FeSi-type ruthenium monosilicide | GW (G₀W₀@PBE) | computed band gap E_g: 0.4 eV [measured: band gap 0.31 eV (activated resistivity)]
Na2BiSbTe4 (space group C2/m) | GGA-PBE | computed lowest direct band-gap energy E_dir: 1.198 eV
L10 NiFe (space group P4/mmm), +0.8% uniaxial strain along [001] | EAM (force field) | atomic volume: 11 Å³/atom [measured: unstrained NiFe (P4/mmm): volume 11.49 Å³/atom (diffraction)]
BiSbS3 (space group #5) | r²SCAN | conduction-band effective mass: 0.60 mₑ
MnHgSe2 (space group #8), uniaxial ε_[001] = +3%, ε_⊥ = 0 | GGA-PBE | average nearest-neighbor distance: 2.592 Å | shortest Mn–neighbor distance in the first coordination shell: 2.553 Å | longest Mn–X distance (X = first-shell neighbor): 2.601 Å
TlSbI4 (space group #65) | PET-OMAD-S (machine-learned potential) | atomic volume: 45 Å³/atom
CdZn3S3Se (space group #160) | GGA-PBEsol | single-crystal elastic constant C13: 44.28 GPa | single-crystal elastic constant C33: 119.7 GPa | single-crystal elastic constant C44: 23.48 GPa | ν_VRH: 0.330 | longitudinal sound velocity v_l (polycrystalline): 4.750 km s⁻¹ | polycrystalline transverse sound velocity: 2.392 km s⁻¹
BaCr2Si2O8 (space group P-3m1) | PBE+U | formation energy per atom: -2.8 eV per atom
CaCu5-type LaCu5 (space group #191) | r²SCAN | atomic volume: 16 Å³/atom
Ba2HfO4 (space group I4/mmm) | GGA-PBE | single-crystal elastic constant C33: 181.8 GPa | single-crystal elastic constant C44: 46.28 GPa | ν_VRH: 0.270 | longitudinal sound velocity v_l (polycrystalline): 5.130 km s⁻¹ | polycrystalline transverse sound velocity: 2.881 km s⁻¹ | Debye temperature (elastic): 370.4 K
NiMn2Se4 (space group #227), [001] axis strained uniaxially by -0.75% | GGA-PBE (remark: doubtful) | net magnetization: 0.8 μB per atom
ZrPtS4 (space group #10) | GLLB-SC | conduction-band effective mass: 0.43 mₑ